Calculated properties

Compound; Symmetry; System; Theory; Remark; Result; observed
tetragonal lead(II) oxide; -; -; SevenNet-l3i5 (machine-learned potential); doubtful: it includes the strain energy of another functional's geometry; energy of formation -1.12 eV/atom; formation enthalpy -217.3 kJ/mol, or -1.126 eV/atom (litharge, 298 K)
ordered In0.5Ga0.5S0.5Te0.25Se0.25; P3; -; PBE+D3(BJ); -; energy relative to the P31m order -0.013 meV/atom; -
NiAs-type CuSn; P6_3/mmc; pressurized to 6 GPa; PBEsol; -; "resistivity times mean free path, ρλ (in the basal plane) 8.241 10⁻¹⁶ Ω m²; resistivity times mean free path, ρλ (along c) 10.28 10⁻¹⁶ Ω m²"; -
antimony sulfobromide; Pnma; at the lattice parameters of SbSI; r2SCAN+D3(BJ); -; "mean distance to the nearest neighbour 2.626 Å; mean distance from the Br site to its 2 nearest neighbours 2.933 Å"; -
Ga6P4SbAs; Pm; ε_biax = -2.4% in the (001) plane; PBEsol; doubtful; mean electron mass 0.17 m_e; -
PbCoMn; F-43m; -; PBEsol; -; energy of formation 0.86 eV/atom; -
I-gold(I) bromide; I4_1/amd; -; PBEsol+D3(BJ); -; calculated band gap 1.10 eV; -
Cu2CsBr3; Cmcm; ε_biax = -1.2% in the (001) plane; PBE; -; "energy relative to the unstrained cell 0.378 meV/atom; mean in-plane stress, positive in tension -0.152 GPa"; -
SnCa3Se4; Pmmm; -; HSE06@PBE; -; calculated band gap 1.55 eV; -
Zn5S3Se2; R3m; +1% uniaxial strain along [1-100]; PBE; -; "lattice constant a 3.957 Å; lattice constant c 48.18 Å; density 4.461 g/cm³; mean distance to the nearest neighbour 2.390 Å; shortest distance from Zn to its first shell of neighbours 2.354 Å; longest distance from Zn to its first shell of neighbours 2.489 Å"; -
ordered Mg0.2Zn0.8S0.8Se0.2; R3m; uniaxial strain ε = +1.5% along [1-100]; PBEsol; -; calculated band gap 1.67 eV; -
hcp La; P63/mmc; -; LDA; -; "density of states within about 0.2 eV of the Fermi level 1.673 states/eV per atom; mean Fermi velocity 3.992 10⁵ m/s"; -
germanium nitride; I-43d; -; PBE; -; volume 11.6 Å³/atom; -
Eu2PdSi3; P6/mmm; -; PBE+U; -; "lattice constant a 8.352 Å; lattice constant c 4.461 Å"; a = 8.319, c = 4.359 Å (diffraction)
lithium niobate-type magnesium titanate; -; -; r2SCAN+rVV10; -; "hole mass (harmonic mean over directions) 1.880 m_e; shear modulus (Hill average) 92.54 GPa; Young's modulus (Hill average) 237.3 GPa; elastic constant C11 339.7 GPa; elastic constant C12 133.5 GPa"; -
silver(I,III) oxide; P4_2/mmc; ε_biax = -0.75% in the (001) plane; PET-OMat-S (machine-learned potential); -; lowest optical phonon at the zone centre (negative if imaginary) 106.8 cm⁻¹; -
HgCaC2O6; R-3; -; B3LYP; -; calculated band gap 4.06 eV; -
AuCsF2; R-3m; -; SevenNet-0 (machine-learned potential); -; volume 20.9 Å³/atom; -
ordered Mg0.5Zn0.5O; R-3m; ε = -2.4% along [1-100], all other strain components zero; mBJ; -; calculated band gap 4.65 eV; Mg0.5Zn0.5O (alloy, P63mc): band gap 4.5 eV (film)
eta2-AlCu; C2/m; -2.4% biaxial strain in the (100) plane; PBE; -; volume 13.7 Å³/atom; unstrained AlCu (C2/m): volume 14.03 Å³/atom (diffraction)
SnS; -; sheet; r2SCAN; doubtful: it relaxed to a cell whose proportions differ from the given one's by over 8%; lowest optical phonon at the zone centre (negative if imaginary) 62.97 cm⁻¹; -
TaZrBa2O6; P4/mmm; -; MACE-MPA-0 (machine-learned potential); -; volume 14.8 Å³/atom; -
wurtzite InSb; P63mc; -; PBEsol; -; lowest optical phonon at the zone centre (negative if imaginary) 27.46 cm⁻¹; -
zinc telluride; F-43m; -; MACE-MPA-0 (machine-learned potential); -; volume 29.9 Å³/atom; volume 28.22 Å³/atom (diffraction)